DFT results

As measured, unstrained FeP (Pnma) has a volume of 11.80 Å³/atom (diffraction). At the PBE level, MnP-type FeP (Pnma) (-1% (010) biaxial strain) shows a volume of 11.2 Å³/atom. According to PBE, TaSbO5 (P2/m) has a volume of 14.1 Å³/atom. Experiment gives HfSi2 (Cmcm) a volume of 16.23 Å³/atom (diffraction). At the MACE-MPA-0 (machine-learned potential) level, C49 HfSi2 (Cmcm) shows a volume of 16.1 Å³/atom. At the SevenNet-0 (machine-learned potential) level, Co3Pt2Cu3Al8 (Pmm2) (+2.4% (001) biaxial strain) shows a volume of 13.1 Å³/atom. At the PBE level, CuPt-ordered InGaSb2 (R3m) (+2% [0001] uniaxial strain) shows a volume of 33.7 Å³/atom. According to BLYP, Lu2CuGa8 (P4/mmm) has a volume of 19.8 Å³/atom. Experiment gives MnPt (P4/mmm) a volume of 14.66 Å³/atom (diffraction). According to PBE, MnPt (P4/mmm) has a volume of 14.6 Å³/atom. According to PBEsol, Ta3VW2N6 (Pmm2) has a volume of 10.1 Å³/atom. In the lab, unstrained BeO (P63mc) shows a volume of 6.90 Å³/atom (diffraction). At the PBE level, BeO (F-43m) (+0.8% (111) biaxial strain) shows a volume of 7.1 Å³/atom. Experiment gives WO3 (P4/nmm) a volume of 13.83 Å³/atom (diffraction). According to rev-vdW-DF2, WO3 (P4/nmm) has a volume of 13.9 Å³/atom. Experiment gives ZnSe (F-43m) a volume of 22.55 Å³/atom (diffraction). According to PBEsol, ZnSe (P63/mmc) has a volume of 18.5 Å³/atom. Measurements on unstrained Ba2Mn2Sb2O (P63/mmc) find a volume of 27.50 Å³/atom (diffraction). At the PBEsol level, Ba2Mn2Sb2O (P63/mmc) (-1% biaxial strain in the (0001) plane) shows a volume of 25.9 Å³/atom. According to PET-OMAD-S (machine-learned potential), TaNbW2Si8 (Cmmm) (Cmmm order with 100% unlike pairs) has a volume of 13.9 Å³/atom. According to MACE-MPA-0 (machine-learned potential), full-Heusler Co2MnGa (+0.75% [110] uniaxial strain) has a volume of 11.9 Å³/atom. At the r²SCAN level, Lu3InN4 (I4/mmm) shows a volume of 13.2 Å³/atom. At the PBEsol level, ScGaO3 (R-3) shows a volume of 10.7 Å³/atom.